kyawthuite (BiSbO4): theory against experiment

Highest zone-center phonon (calculated without LO-TO splitting)
- calculated, r²SCANh: 800 cm⁻¹
- calculated, r2SCAN: 774 cm⁻¹
- calculated, vdW-DF3-opt2: 716 cm⁻¹
- calculated, revPBE: 698 cm⁻¹
- calculated, PBEsol: 733 cm⁻¹
- calculated, HSE06: 801 cm⁻¹
- calculated, LDA: 751 cm⁻¹
- calculated, r²SCAN+D4: 779 cm⁻¹
- calculated, BEEF-vdW: 700 cm⁻¹
- calculated, r²SCAN, harmonic: 774 cm⁻¹
- calculated, vdW-DF-cx: 723 cm⁻¹
- calculated, revPBE+D3: 727 cm⁻¹
- calculated, PBE: 712 cm⁻¹
- calculated, vdW-DF2: 656 cm⁻¹
- lab: 783 cm⁻¹ (powder, Raman)

Volume
- calculated, optB86b-vdW: 13.19 Å³/atom
- calculated, vdW-DF2: 14.54 Å³/atom
- calculated, PBE0: 13.22 Å³/atom
- calculated, PBEsol: 13.06 Å³/atom
- calculated, PBE: 13.86 Å³/atom
- calculated, LAK: 13.6 Å³/atom
- calculated, r²SCANh: 13.02 Å³/atom
- calculated, HSE06: 13.24 Å³/atom
- calculated, RPBE: 14.46 Å³/atom
- calculated, optB88-vdW: 13.38 Å³/atom
- calculated, r2SCAN: 13.14 Å³/atom
- calculated, revPBE: 14.32 Å³/atom
- calculated, LDA: 12.62 Å³/atom
- calculated, rev-vdW-DF2: 13.26 Å³/atom
- lab: 12.86 Å³/atom (293 K, diffraction)

Static dielectric constant
- calculated, HSE06: 18.4
- calculated, r²SCAN0: 18.2
- calculated, PBE0: 18.5
- calculated, PBEsol: 21.79
- calculated, r²SCAN+D3: 20.2
- calculated, r2SCAN: 19.8
- calculated, PBE: 20.8
- calculated, LDA: 22.3
- calculated, HSE06+D3: 19.7
- calculated, RPBE: 20.2
- calculated, r²SCANh: 19
- calculated, revPBE+D3: 23.5
- calculated, r²SCAN+D4: 20.1
- calculated, B3LYP: 18
- lab: 19.3 (powder, microwave dielectric measurement)